First-principles data

When As4 Pd1 Te8 Zr8 in R-3m is calculated with r²SCAN, the total magnetic moment per atom is 0.00 μB per atom.

We ran r²SCAN on antiperovskite Fe3RhN and found that its total magnetic moment per atom is 1.92 μB per atom. When Fe3RhN (Pm-3m) is measured, the saturation moment per atom is 1.66 μB (powder, saturation magnetisation).

We ran r²SCAN on B1 Hg1 Sc1 in R-3m (remark: the magnetic order is undecided) and found that its total magnetic moment per atom is 0.04 μB per atom.

When Ba1 La2 O8 Rb4 Th1 in Cmce is calculated with r²SCAN, the total magnetic moment per atom is 0.00 μB per atom.

We ran r²SCAN on Li18Zr9AsN17 in P3m1 and found that its total magnetic moment per atom is 0.00 μB per atom.

When S4 Sc2 Sn1 in Pnma is calculated with r²SCAN, the total magnetic moment per atom is 0.00 μB per atom.

When Ga6AlTcSi8O28 in P1 is calculated with r²SCAN (remark: the magnetic order is undecided), the total magnetic moment per atom is 0.09 μB per atom.

We ran r²SCAN on Mo2GaC MAX phase in P63/mmc and found that its total magnetic moment per atom is 0.00 μB per atom.

When Ag2 Si1 Te4 Zn1 in I-4 is calculated with HSE, the total magnetic moment per atom is 0.00 μB per atom.

When Ba12 Ca7 Ge1 Mo8 O48 Sr4 in Cm is calculated with HSE, the total magnetic moment per atom is 0.00 μB per atom.

We ran HSE06+D3 on B1 C1 Li1 in P63/mmc and found that its total magnetic moment per atom is 0.00 μB per atom.

We ran r²SCAN on Al1 Cd1 Na1 Se5 Zn2 in P212121 and found that its total magnetic moment per atom is 0.00 μB per atom.

We ran r2SCAN+rVV10 on ordered Mg0.25Hg0.25Zn0.5Se in I-42m and found that its total magnetic moment per atom is 0.00 μB per atom.

When ordered W0.875Mo0.125 in Im-3m is calculated with r²SCAN, the total magnetic moment per atom is 0.00 μB per atom.

When B2 Ba1 S1 in P4/nmm is calculated with r2SCAN+rVV10, the total magnetic moment per atom is 0.00 μB per atom.

We ran r2SCAN+rVV10 on Mg1 O3 Te1 in R-3 and found that its total magnetic moment per atom is 0.00 μB per atom.

We ran r²SCAN on BeGeN2 in I-42d and found that its total magnetic moment per atom is 0.00 μB per atom.

When Cu2NiAl in P4/mmm is calculated with r²SCAN, the total magnetic moment per atom is 0.00 μB per atom.

We ran r²SCAN on RbGa3O5 in Pna21 and found that its total magnetic moment per atom is 0.00 μB per atom.

We ran GGA-PBEsol on CaCu2Be2Si in Cmmm and found that its total magnetic moment per atom is 0.00 μB per atom.

We ran r²SCAN on Nd2Ru5B4 in Fmmm (remark: 4f moments left out) and found that its total magnetic moment per atom is 0.00 μB per atom.

When RbGaF3 in Fm-3m is calculated with r²SCAN, the total magnetic moment per atom is 0.00 μB per atom.

We ran r2SCAN+rVV10 on Ga1 Ge1 Hf2 Te2 in P63/mmc and found that its total magnetic moment per atom is 0.00 μB per atom.

When YGe3 in P63/mcm is calculated with r²SCAN, the total magnetic moment per atom is 0.00 μB per atom.

When Sr2HgTiV2O10 in P-1 is calculated with B3LYP, the total magnetic moment per atom is 0.00 μB per atom.

We ran GGA-PBEsol on Cu1 Ga1 Ni2 in I4/mmm and found that its total magnetic moment per atom is 0.00 μB per atom.

We ran r²SCAN on C4 Sc4 Ta1 in R-3m and found that its total magnetic moment per atom is 0.00 μB per atom.

When Y4Ta11ReO36 in P1 is calculated with r2SCANh (remark: the magnetic order is undecided), the total magnetic moment per atom is 0.04 μB per atom.

We ran r²SCAN on NaSb3O8 in P21/c and found that its total magnetic moment per atom is 0.00 μB per atom.

When Ca3AsN in Cmcm is calculated with r²SCAN, the total magnetic moment per atom is 0.00 μB per atom.

We ran r²SCAN on Ni7 Pr1 in C2/m (remark: 4f moments left out) and found that its total magnetic moment per atom is 0.42 μB per atom.

We ran r²SCAN on B1 O3 Sc1 in Cmcm and found that its total magnetic moment per atom is 0.00 μB per atom.